First-principles data

## molybdenum iridium silicide (MoIr2Si6) (P-3m1), at 5 GPa
RPBE+SOC results
average DOS within approximately ±0.2 eV of the Fermi level: 0.350 states/eV per atom

## antiperovskite Ti3AlC
DFT-PBEsol results
average DOS within approximately ±0.2 eV of the Fermi level: 0.603 states/eV per atom

## CsCl-type LaMg
PBEsol+D3(BJ) results
average DOS within approximately ±0.2 eV of the Fermi level: 0.936 states/eV per atom
mean Fermi velocity ⟨vF⟩: 4.001 10⁵ m/s

## NiAg2Al5 intermetallic (Pmm2), -1.2% biaxial strain in the (001) plane
DFT-PBEsol results
average DOS within approximately ±0.2 eV of the Fermi level: 0.380 states/eV per atom
elastic strain energy: 1.394 meV/atom
average in-plane stress (σxx + σyy)/2 (tensile > 0): -1.040 GPa

## PbMn4SeTe4 (R3m)
DFT (LDA) results
average DOS within approximately ±0.2 eV of the Fermi level: 0.518 states/eV per atom
degree of spin polarisation around EF: -60.68 %
highest spin moment of any atom: 4.794 Bohr magnetons

## Co2PtNi intermetallic (Cmmm)
DFT-PBEsol results
average DOS within approximately ±0.2 eV of the Fermi level: 1.114 states/eV per atom
mean Fermi velocity ⟨vF⟩: 3.212 10⁵ m/s
degree of spin polarisation around EF: -66.86 %
highest spin moment of any atom: 1.687 Bohr magnetons
Drude plasma energy ħω_p averaged over directions: 6.288 eV
orientationally averaged ρλ figure of merit: 6.332 10⁻¹⁶ Ω m²

## high-temperature tetragonal La2NiO4
DFT (LDA) results
average DOS within approximately ±0.2 eV of the Fermi level: 0.276 states/eV per atom
degree of spin polarisation around EF: -48.90 %
highest spin moment of any atom: 0.315 Bohr magnetons
experiment: La2NiO4 (P42/ncm): ordered moment = 1.7 μB (for Ni, roughly)

## CsCl-type SiRu (Pm-3m), -1.6% biaxial strain in the (001) plane
DFT-PBEsol results
average DOS within approximately ±0.2 eV of the Fermi level: 0.111 states/eV per atom
elastic strain energy: 12.16 meV/atom
average in-plane stress (σxx + σyy)/2 (tensile > 0): -10.16 GPa